PBE+D3(BJ) predicts that W4SSe7 (Cm) (-1.5% uniaxial strain along [100]) has a volume of 19.3 Å³/atom.
DFT-PBEsol gives SrCaVMnO6 (Pmmm) (remark: doubtful) a volume of 10.7 Å³/atom.
DFT-PBE gives WNb3 (P4/mmm) a volume of 17.5 Å³/atom.
DFT-PBEsol predicts that perovskite MgGeO3 (uniaxial strain ∥ [001]: -3%) has a volume of 9.1 Å³/atom. Measurements on unstrained MgGeO3 (C2/c) find a volume of 10.88 Å³/atom (293 K, diffraction).
DFT-PBE gives GaAlO3 (Cm) (-2% equibiaxial strain in (010)) a volume of 10.0 Å³/atom.
DFT-r2SCAN gives PbCaSn2O6 (P4/mmm) (at 8 gigapascals) a volume of 12.7 Å³/atom.
MACE-MPA-0 (machine-learned potential) predicts that FePtNi6 (Fm-3m) (uniaxial strain ∥ [111]: -4.5%) has a volume of 11.5 Å³/atom.
DFT-r2SCAN predicts that Cs2Zn3ZrF12 (R-3m) (+3.6% biaxial strain in the (0001) plane) has a volume of 17.7 Å³/atom.
PET-MAD-S 1.6 (machine-learned potential) gives α-TiPd (uniaxial strain ∥ [010]: +1.5%) a volume of 15.5 Å³/atom. Measurements on unstrained TiPd (Pm-3m) find a volume of 16.08 Å³/atom (diffraction).
PET-OMat-S (machine-learned potential) predicts that TiNbWN3 (Imm2) has a volume of 10.3 Å³/atom.
PBE+D3(BJ) gives Bi2S2ICl (Pmn21) a volume of 27.5 Å³/atom.
DFT-PBEsol gives anti-CdI2-type Ti2O (P-3m1) (+0.5% equibiaxial strain in (0001)) a volume of 12.0 Å³/atom.